Simulation summary

hexagonal Ti3Pb (P6_3/mmc, #194)
functional: DFT (PBEsol)
E_f: -0.12 eV/atom

monoclinic ScGaTa2O8 (Cm, #8)
functional: SevenNet-0 (machine-learned potential)
E_f: -2.72 eV/atom

monoclinic Ta2PdS6 (C2/m, #12), sheet, 1L
functional: PET-MAD-S 1.6 (machine-learned potential)
remark: doubtful: it includes the strain energy of another functional's geometry
E_f: -0.99 eV/atom

GaS (R-3m)
functional: DFT (LDA)
remark: doubtful: it includes the strain energy of another functional's geometry
E_f: -0.74 eV/atom
experiment: GaS (P63/mmc): formation enthalpy -46.4 kcal/mol (298 K, combustion calorimetry)

orthorhombic KNaTe (Pnma, #62)
functional: DFT (PBE)
E_f: -1.01 eV/atom

orthorhombic MgSn2O3 (Cmme, #67)
functional: SevenNet-0 (machine-learned potential)
remark: doubtful: it includes the strain energy of another functional's geometry
E_f: -1.63 eV/atom

hexagonal NbS (P-6m2, #187)
functional: DFT (PBEsol)
E_f: -1.12 eV/atom

triclinic Si3GeN4O2 (P1, #1)
functional: PBE+D3(BJ)
remark: doubtful: it includes the strain energy of another functional's geometry
E_f: -1.45 eV/atom

orthorhombic TiWV2Ge8 (C222, #21)
functional: MACE-MPA-0 (machine-learned potential)
E_f: -0.19 eV/atom

trigonal ordered PdTe1.25Se0.75 (P3m1, #156)
functional: DFT (PBE)
remark: doubtful: it includes the strain energy of another functional's geometry
E_f: -0.30 eV/atom

orthorhombic Al3As2Sb (Imm2, #44)
functional: TPSS
remark: doubtful: it includes the strain energy of another functional's geometry
E_f: -0.35 eV/atom

AgFeAs (P4/nmm)
functional: DFT (PBEsol)
remark: doubtful: it includes the strain energy of another functional's geometry
E_f: -0.03 eV/atom

orthorhombic As2O3 (Fdd2, #43)
functional: r2SCAN+D3(BJ)
E_f: -1.29 eV/atom
experiment: As2O3 (P21/c): formation enthalpy -654.7 kJ/mol (298.15 K, critical compilation of thermochemical measurements)

tetragonal Cr4FeRu3N2 (I4/mmm, #139)
functional: r2SCAN+rVV10
remark: doubtful: it includes the strain energy of another functional's geometry
E_f: 0.10 eV/atom

tetragonal Zr2NiPtGe2 (P-4m2, #115)
functional: PET-OMat-S (machine-learned potential)
E_f: -0.87 eV/atom

monoclinic ordered Sc0.5Al0.5N (Cm, #8)
functional: DFT (PBEsol)
E_f: -1.63 eV/atom